Calculated properties

Experimentally, CdIn2S4 (phase not stated) has a Debye temperature of 320 K (80 K, calorimetric, effective value from heat capacity at this temperature). According to PET-OMAD-S (machine-learned potential), tetragonal CdIn2S4 (space group I-4, no. 82) has a single-crystal elastic constant C44 of 24.11 GPa, a Hill-averaged Poisson ratio of 0.262, a polycrystalline longitudinal elastic wave velocity v_l of 3.427 km s⁻¹, an isotropic aggregate V_S of 1.946 km s⁻¹ and a Debye temperature derived from elastic moduli of 219.4 K.

Measurements on YAlO3 (perovskite, Pnma) find a formation enthalpy of -1813.4 kJ/mol (298 K). According to r²SCAN+rVV10, orthorhombic YAlO3 (space group Pmc21, no. 26) has a formation enthalpy of -3.64 eV atom⁻¹.

Experimentally, MoAlB (Cmcm) has a = 3.199, b = 13.922, c = 3.094 Å (single crystal, 293 K, single-crystal diffraction, on the paper's own axes) and a density of 6.373 g/cm³. At the r²SCAN level, MoAlB MAB phase (space group Cmcm) shows a unit-cell edge length a of 3.204 angstrom, a b of 13.97 angstrom, a cell parameter along the c axis of 3.097 angstrom, a crystal density of 6.406 g/cm^3 and an average nearest-neighbour interatomic distance of 2.155 angstrom.

According to r²SCAN, CdSnAsSb (space group Cm) has a unit-cell edge length a of 7.752 angstrom, a b of 4.476 angstrom, a cell parameter along the c axis of 7.745 angstrom, a crystal density of 5.608 g/cm^3, an average nearest-neighbour interatomic distance of 2.662 angstrom and an average nearest-neighbor distance around As (CN = 4) of 2.613 angstrom.

At the PET-OMat-S (machine-learned potential) level, ZnCd5S4Se2 (space group Cm) shows a lowest zone-centre optic mode frequency (negative when imaginary) of 39.33 cm^-1.

At the PET-OMat-S+D3(BJ) (machine-learned potential) level, C2H6Zn (space group P21/c) (at 1 GPa) (remark: without LO-TO splitting) shows a highest phonon wavenumber at q = 0 (without LO–TO splitting) of 3073 cm^-1.

According to r²SCAN+D3(BJ)-ATM, trigonal SrSnV2O8 (space group P-3m1, no. 164) ((11-20)-plane biaxial strain: -1.5%) has an average high-frequency dielectric constant of 3.459 and a direction-averaged n(0) of 1.860.

According to r²SCAN+D3(BJ), monoclinic BiSb3Se6 (space group Pm, no. 6) has a directionally averaged hole effective mass (harmonic mean) of 0.229 m0, an isotropic shear modulus μ (Hill approximation) of 19.36 GPa, a modulus of elasticity (Hill average) of 47.73 GPa and a Hill-averaged Poisson ratio of 0.233.

At the rVV10 level, rhombohedral TiSTe (space group R-3m, no. 166) shows a single-crystal elastic constant C33 of 42.00 GPa, a single-crystal elastic constant C44 of 8.52 GPa and a Hill-averaged Poisson ratio of 0.276.

At the GGA-PBEsol level, Cu2NiIn (space group P4/mmm) shows a Debye temperature derived from elastic moduli of 329.5 K.

At the MACE-MPA-0 (machine-learned potential) level, ScInCO (space group P63mc) shows a lowest zone-centre optic mode frequency (negative when imaginary) of 43.19 cm^-1.

At the r²SCAN level, cubic CuNiH3 (space group Pm-3m, no. 221) shows a crystal density of 6.388 g/cm^3, an average nearest-neighbour interatomic distance of 1.729 angstrom, a unit-cell edge length a of 3.193 angstrom and an average distance from the Cu site to its 12 nearest neighbors of 2.258 angstrom.